First-principles data

## HgBe7Te8 in R3m
r2SCAN+rVV10 results
volume: 23.9 Å3/atom

## KSc3As2Te2 in R-3m
r2SCAN meta-GGA results
volume: 25.8 Å3/atom

## NaSr2SbTe in P4/nmm
r2SCAN+rVV10 results
volume: 34.0 Å3/atom

## Mg4MnTe5 in I-4
r2SCAN+rVV10 results
volume: 33.0 Å3/atom

## SrCdGe in Pnma
r2SCAN+rVV10 results
volume: 25.2 Å3/atom

## Co4IrPd4 in Cmcm
r2SCAN meta-GGA results
volume: 13.3 Å3/atom

## CuAlTe2 in P-42m
r2SCAN+rVV10 results
volume: 26.4 Å3/atom

## ordered TiTa0.5Nb0.5C2 in I-4m2
r2SCAN meta-GGA results
volume: 10.7 Å3/atom

## Y2Se3 in C2/m
r2SCAN meta-GGA results
volume: 29.0 Å3/atom

## BeGeN2 in P-4m2
r2SCAN meta-GGA results
volume: 9.2 Å3/atom

## Ba4Zr15N20 in P-1
r2SCAN meta-GGA results
volume: 14.1 Å3/atom

## In7Ga8Al16IrO48 in P1
HSE06 hybrid DFT results
volume: 11.6 Å3/atom

## RaSiSe3 in Pnma
r2SCAN meta-GGA results
volume: 29.6 Å3/atom

## NaCu5S3 in Cmcm
r2SCANh results
volume: 16.9 Å3/atom

## KNaIr4Zn2Ge4 in Pmma
r2SCAN+rVV10 results
volume: 18.7 Å3/atom

## CsCe12O24 in P-3m1
r2SCAN meta-GGA results
volume: 14.2 Å3/atom

## Bi4Ge5O14(BO3)F in P1
r2SCANh results
volume: 14.7 Å3/atom

## YNi4Ge in P-6m2
r2SCAN meta-GGA results
volume: 13.9 Å3/atom

## Hf3N4 in C2/m
r2SCAN+rVV10 results
volume: 13.0 Å3/atom
experimental value: Hf3N4 (I-43d): volume 10.75 Å³/atom (diffraction)

## Dy2CF2 in R-3m
r2SCAN+rVV10 results
volume: 15.5 Å3/atom

## CrIn2SnAs4 in I-42m
HSE06+D3 results
volume: 26.2 Å3/atom

## CsNdTe2 in R-3m
HSE06 hybrid DFT results
volume: 42.0 Å3/atom
experimental value: volume 40.78 Å³/atom (diffraction)

## La2Th2CN3 in R-3m
r2SCAN meta-GGA results
volume: 18.5 Å3/atom

## Mn3Al2Si3O12 garnet
r2SCAN+U results
volume: 9.8 Å3/atom
experimental value: volume 9.79 Å³/atom (261 K, diffraction)